DFT results

| formula | space group | case | functional | remark | result | experiment |
|---|---|---|---|---|---|---|
| dilithium iron tetrachloride | Cmmm, orthorhombic | - | PBEsol+U | - | magnetic moment 0.57 Bohr magnetons per atom | - |
| W2CrO9 | Cmmm | on the lattice of W2MoO9 | PBE | doubtful | mean nearest-neighbour distance 1.892 Å; average Cr-site bond length (6 nearest neighbors) 1.878 Å | - |
| Pb₂Si₄C₃Ge₃ | P3m1, trigonal | at 0.5 GPa | optB88-vdW | - | density of states within about 0.4 eV of the Fermi energy 0.194 states/eV per atom | - |
| Fe₇Co | C2/m, monoclinic | - | MACE-MPA-0 (machine-learned potential) | without LO-TO splitting | highest Γ-point phonon frequency 273 1/cm | - |
| ordered ZnSe₀.₅Te₀.₅ | R3m, rhombohedral | +1.5% biaxial strain in the (0001) plane, other dimensions held | LDA | - | elastic strain energy 4.921 meV/atom; average in-plane stress (tensile positive) 2.015 GPa | - |
| Sr₃Zr₂SnO₉ | P4/mmm, tetragonal | on the lattice of Sr3Ti2SnO9 | r2SCAN | - | conduction-band effective mass 0.50 mₑ | - |
| 51R-carborundum | - | - | non-SCC DFTB (tight binding) | - | average volume per atom 10.5 Å³ per atom | volume 10.34 Å³/atom (51-layer polytype, diffraction) |
| ordered CdS₀.₅Te₀.₅ | P3m1, trigonal | - | HSE06+D3(BJ) | - | computed band gap 0.98 eV | - |